RuBi2 (space group No. 12) was studied in TM, where its volume equals 24.6 Å³/atom. Within PET-MAD-S 1.6+D3(BJ) (machine-learned potential), C4H6N4O3S2 (space group No. 2) (-1.5% biaxial strain in the (100) plane) is found to have a volume of 10.4 Å³/atom. When unstrained C4H6N4O3S2 (P-1) is measured, the volume is 10.81 Å³/atom (100 K, diffraction). Within PET-OMAD-S (machine-learned potential), NbZrW2C4 (space group No. 10) is found to have a volume of 10.9 Å³/atom. IrSbP (space group P21/c) was studied in DFT-PBEsol, where its volume equals 18.4 Å³/atom. Within DFT-PBEsol, Ge5Se7 (space group No. 12) (+3% uniaxial strain along [100]) is found to have a volume of 22.2 Å³/atom. Pd3Cu2AgIn2 (space group No. 160) was studied in SevenNet-0 (machine-learned potential), where its volume equals 16.1 Å³/atom. Within PET-OMat-S (machine-learned potential), Mg4Pt3Zn (space group No. 123) is found to have a volume of 16.3 Å³/atom. wurtzite mercuric telluride (space group No. 186) was studied in DFT-r2SCAN, where its volume equals 35.6 Å³/atom. Experimentally, HgTe (F-43m) has a volume of 33.85 Å³/atom (diffraction). Within DFT-PBEsol, TaRuCo2 (space group No. 139) (-1.6% biaxial strain in the (001) plane) is found to have a volume of 12.3 Å³/atom. Al6Se5S (space group No. 156) (-1.5% biaxial strain in the (0001) plane) was studied in HSE06+D3, where its volume equals 24.2 Å³/atom. VPd4Au3 (space group No. 69) was studied in PET-OMat-S (machine-learned potential), where its volume equals 16.0 Å³/atom. Within DFT-r2SCAN, Y3Tl (space group No. 221) (+1.5% biaxial strain in the (111) plane) is found to have a volume of 29.2 Å³/atom. AgBGeO4 (space group I-4) was studied in WC, where its volume equals 12.0 Å³/atom. NbCrN (space group No. 129) (-0.5% uniaxial strain along [110]) was studied in MACE-MPA-0 (machine-learned potential), where its volume equals 11.3 Å³/atom. As measured, unstrained NbCrN (P4/nmm) has a volume of 11.36 Å³/atom (diffraction). LuCuP2 (space group No. 129) was studied in DFT-PBEsol, where its volume equals 15.5 Å³/atom. Within DFT-PBEsol, PdNiSi2 (space group No. 99) is found to have a volume of 12.7 Å³/atom.